Q: What does r²SCAN give for Na2CuSbS4 (space group I-42m)?
A: The volume is 21 Å3/atom.

Task: estimate the HSE06 result for orthorhombic potassium peroxide (space group No. 64).
Answer: volume 19 Å3/atom
In experiments on it, the volume is 19.10 Å³/atom (diffraction).

Task: estimate the r²SCAN result for tetragonal CaZn2Ge2 (calcium zinc germanide) (space group No. 139).
Answer: volume 19 Å3/atom
Experimentally, it has a volume of 19.23 Å³/atom (diffraction).

Task: estimate the HSE06+D3 result for rhombohedral C2H (space group No. 166).
Answer: volume 6 Å3/atom

Q: What does r²SCAN give for EuAg4Sb2 (space group R-3m)?
A: The volume is 23 Å3/atom.
In the lab, EuAg4Sb2 (R-3m) shows a volume of 22.72 Å³/atom (295 K, diffraction).

Task: estimate the r²SCAN result for tetragonal Ca2Pd2Pt2As3 (calcium palladium platinum arsenide) (space group No. 119).
Answer: volume 20 Å3/atom

Task: estimate the r²SCAN result for trigonal Ba2Pd4Sb2S (space group No. 164).
Answer: volume 25 Å3/atom

Q: What does HSE06 give for tetragonal Ag2GaSe2Br (space group No. 119)?
A: The volume is 27 Å3/atom.

Task: estimate the r²SCAN result for rhombohedral magnesium hexafluorogermanate (space group No. 148).
Answer: volume 12 Å3/atom

Q: What does r²SCAN+rVV10 give for tetragonal La2CdSe4 (lanthanum cadmium selenide) (space group No. 122)?
A: The volume is 26 Å3/atom.

Task: estimate the r²SCAN+rVV10 result for monoclinic YCCl (space group No. 12).
Answer: volume 20 Å3/atom

Task: estimate the r²SCAN result for Ba3Ge4 (space group C2/m).
Answer: volume 31 Å3/atom
Experimentally, Ba3Ge4 (Cmmm) has a volume of 31.12 Å³/atom (diffraction).

Task: estimate the r²SCAN+rVV10 result for Cs3Hg2Cl7 (space group I4/mmm).
Answer: volume 32 Å3/atom

Task: estimate the r²SCAN result for monoclinic K2GeO2S (space group No. 12).
Answer: volume 22 Å3/atom

Task: estimate the r²SCAN+rVV10 result for Mg5SnSb2 (space group R-3m).
Answer: volume 26 Å3/atom

Task: estimate the r²SCAN result for Y2ScB2N3 (space group Cmmm).
Answer: volume 12 Å3/atom